First-principles data

With PBEsol, we obtain for thortveitite-type Mg2As2O7 in C2/m a cell volume per atom of 12 A^3/atom. Experiment gives Mg2As2O7 (C2/m) a volume of 11.77 Å³/atom (diffraction).

Calculations on AlGa2InSb4 in No. 160 (uniaxial strain ε = +1.5% along [0001]) with r²SCAN yield a cell volume per atom of 31 A^3/atom.

With PET-OMat-S (machine-learned potential), we obtain for Ge2Si6VW3 in No. 8 (-2% (100) biaxial strain) a cell volume per atom of 14 A^3/atom.

Calculations on Al2ScInN4 in P2/m with SevenNet-l3i5+D3(BJ) (machine-learned potential) yield a cell volume per atom of 10 A^3/atom.

Calculations on CdZn11 in No. 25 with SevenNet-0 (machine-learned potential) yield a cell volume per atom of 16 A^3/atom.

With r²SCAN, we obtain for Au6HfIn6Zr3 in No. 121 a cell volume per atom of 20 A^3/atom.

With PBE, we obtain for MoN2W in No. 164 a cell volume per atom of 10 A^3/atom.

Calculations on CaMoO3 in Cmcm with PBEsol yield a cell volume per atom of 11 A^3/atom. Measurements on CaMoO3 (Pnma) find a volume of 11.84 Å³/atom (diffraction).

With PBE, we obtain for CrPdGe in Pnma a cell volume per atom of 15 A^3/atom.

Calculations on Ga2In6STe7 in No. 38 (external pressure of 2 GPa) with TPSS yield a cell volume per atom of 28 A^3/atom.

With r²SCAN, we obtain for Ga3O6Sc in No. 146 a cell volume per atom of 10 A^3/atom.

Calculations on Ru4Ge3Si in R3 (-0.5% biaxial strain in the (0001) plane) with PET-MAD-S 1.6+D3(BJ) (machine-learned potential) yield a cell volume per atom of 14 A^3/atom.

Calculations on Cd2SeTe in P-4m2 (-2.4% biaxial strain in the (001) plane) with PET-OMAD-S+D3(BJ) (machine-learned potential) yield a cell volume per atom of 30 A^3/atom.

With PET-MAD-S 1.6 (machine-learned potential), we obtain for Co2GeNi2Ti in No. 156 (external pressure of 5 GPa) a cell volume per atom of 11 A^3/atom.

Calculations on O4Sn3Zn in No. 99 with optB88-vdW yield a cell volume per atom of 18 A^3/atom.

Calculations on AuCl6InK2 in No. 225 with PBEsol yield a cell volume per atom of 27 A^3/atom.